First-principles data

| crystal | space group | case | method | remark | result | lab value |
|---|---|---|---|---|---|---|
| monoclinic FrKAu2Cl6 | P2_1/m | - | HSEsol | - | net moment 0.00 μB/atom | - |
| tetragonal BaCaCuMnO5 | P4/nmm | - | DFT-r2SCAN | the magnetic order is undecided | largest atomic moment 2.27 μB; magnetisation 0.00 T; lead of parallel spins over the best other order -0.6 meV per magnetic atom | - |
| tetragonal BaPd2P4 | I4/mmm | - | DFT-r2SCAN | - | net moment 0.00 μB/atom | - |
| monoclinic SbPS2 | C2/c | - | r2SCAN+D4 | - | density 3.43 g/cm³; energy above competing phases 62 meV/atom | - |
| ThMn2Ge2 | I4/mmm | - | DFT-r2SCAN | - | bulk modulus 98 GPa | - |
| orthorhombic AgScSe2 | P2_12_12_1 | - | r2SCAN+rVV10 | - | net moment 0.00 μB/atom | - |
| CrVCl4 | C2/c | transition: Néel | r2SCAN+U+rVV10 fit to orders, mean field | - | mean-field Néel temperature by the fit to orders 451 K | - |
| monoclinic Cs2SrCoO4 | P2_1/m | - | r2SCAN+U | - | density 4.69 g/cm³; energy above competing phases 8 meV/atom | - |
| tetragonal SrCoCl4 | I4_1/a | - | r2SCAN+U+rVV10 | - | largest atomic moment 2.62 μB; magnetisation 0.00 T; lead of parallel spins over the best other order -2 meV per magnetic atom | - |
| tetragonal SrNiBN | P4/nmm | - | DFT-PBE | - | density 5.31 g/cm³; energy above competing phases 14 meV/atom; cohesive energy 5.21 eV/atom; states at Fermi level 0.10 per eV per atom | - |
| K7CuF9 | R3m | - | DFT-r2SCAN | - | energy of formation -2.73 eV/atom | - |
| tetragonal Li17PO7 | I4mm | - | DFT-r2SCAN | - | density 1.93 g/cm³; energy above competing phases 174 meV/atom; cohesive energy 3.62 eV/atom | - |
| cubic Rb2Te | - | - | DFT-HSE06 | - | theoretical least direct gap 2.85 eV | - |
| monoclinic Lu2NiCoO6 | P2_1/c | - | r2SCAN+U | - | density 9.05 g/cm³; energy above competing phases 6 meV/atom | - |
| scheelite-type HfGeO4 | - | - | DFT-HSE06 | - | theoretical band gap 6.18 eV | - |
| monoclinic CuSi4P3 | Pc | - | DFT-r2SCAN | - | theoretical band gap 0.29 eV | - |
| hexagonal LaMnNi4 | P6/mmm | - | DFT-PBE | - | largest atomic moment 3.21 μB; magnetisation 0.00 T; size of the spin polarisation at Fermi level 0.0 %; lead of parallel spins over the best other order -24 meV per magnetic atom | - |
| ThUSb2As2 | I4/mmm | - | r2SCAN+rVV10 | - | largest atomic moment 2.10 μB; magnetisation 0.00 T; size of the spin polarisation at Fermi level 0.0 %; lead of parallel spins over the best other order -87 meV per magnetic atom | - |
| tetragonal LiAlS2 | P4_12_12 | - | DFT-HSE06 | - | energy of formation -1.40 eV/atom | - |
| monoclinic Li5Cu3S4 | Pm | - | DD-r2SCANH with spin-orbit coupling | - | theoretical band gap 2.91 eV | - |
| tetragonal La2Sb | I4/mmm | - | DFT-PBE | - | energy of formation -0.91 eV/atom | formation enthalpy -293.8 kJ/mol (300 K, direct-reaction isoperibol calorimetry) |
| Fe2As | Amm2 | - | DFT-r2SCAN | - | theoretical band gap 0.00 eV | Fe2As (P4/nmm): band gap 0 eV (metallic, no gap) |
| wurtzite-stannite Cu2MnGeS4 | - | - | r2SCAN+rVV10 | - | volume 18.8 Å³/atom | - |
| LiSrN2 | Amm2 | - | DFT-r2SCAN | - | volume 13.2 Å³/atom | - |
| TiNiSi | P-62m | compare: structure | RPBE | - | band gap in RPBE 0.00 eV | - |
| Y2PbB2 | P-6m2 | - | DFT-r2SCAN | - | net moment 0.08 μB/atom | - |
| orthorhombic Fe2O2(CO3) | Imm2 | - | DFT-PBE | - | largest atomic moment 3.33 μB; magnetisation 0.00 T; lead of parallel spins over the best other order -424 meV per magnetic atom | - |
| tetragonal Mn8Al9Si7 | P4mm | double counting: fixed, kelvin: 300 | PBEsol+DMFT at 300 K with a fixed double counting, paramagnetic | - | paramagnet's gap by DMFT 0.0 eV; mass enhancement by DMFT 1.4; electronic heat capacity coefficient γ by DMFT, per formula unit 45.8 mJ/(mol K²); paramagnet's largest lasting local moment along one axis by DMFT 0.2 μB; largest instantaneous local moment along one axis by DMFT 1.79 μB | - |
| delafossite CuAlO2 | R-3m | - | diffusion Monte Carlo on cohesion (with LDA's fixed nodes) | - | cohesive energy by diffusion Monte Carlo 5.28 eV per atom | - |
| orthorhombic Cs2Ag2TiTe4 | C222 | - | DFT-PBE | - | volume 37.3 Å³/atom | - |
| triclinic Sr4CrOsTc2O12 | P-1 | - | DFT-r2SCAN | - | energy of formation -2.42 eV/atom | - |
| RbBeF3 | P212121 | - | DFT-PBE | - | net moment 0.00 μB/atom | - |